## BeZnSi2As4 [I-4]
DFT-PBEsol results
remark: doubtful
relative permittivity εr (electronic contribution, averaged over directions): 11.97
zero-frequency electronic refractive index (directional average): 3.461

## Ta2Rh2In intermetallic, (001) surface slab, around 8 Å in thickness, indices relative to the ordered structure's axes, outermost Ta exchanged for Mo
DFT (LDA) results
work function: 4.00 eV

## Ti6MoW3Rh2 [I4mm]
PET-OMat-S (machine-learned potential) results
ΔEf: -0.28 eV/atom

## Bi2SSeTe [C2/m]
rev-vdW-DF2 results
average volume per atom: 30.1 Å3/atom

## ordered Cd0.5Hg0.5Se0.25Te0.75 [Pm], bromine replacing selenium, doped with 16.7% bromine
DFT (r2SCAN) results
a-axis length: 7.902 Å
b-axis length: 4.631 Å
unit cell dimension c: 7.973 Å
avg. dopant–NN distance (4 neighbors): 3.138 Å
volumetric strain based on volume per atom: 1.554 %

## NaCl-type AmAs
hybrid DFT (HSE06) results
net magnetization: 3.02 μB per atom

## CdSiP2 [I-42d], Ti substituting for Cd, 1 in 10
r²SCANh results
calculated largest spacing between adjacent energy levels near the Fermi level: 1.280 eV
calculated E_gap (HOMO-LUMO): 1.280 eV
net magnetic moment of the simulation cell (spin only): 2 Bohr magnetons
maximum site-projected spin moment: 1.425 Bohr magnetons
experiment: undoped CdSiP2 (I-42d): band gap 2.2 eV

## Nb2Mo3S7Se3 [Cm], 2D form, 1-layer slab
r²SCAN+rVV10 results
remark: doubtful
E_vac − E_VBM: 6.11 eV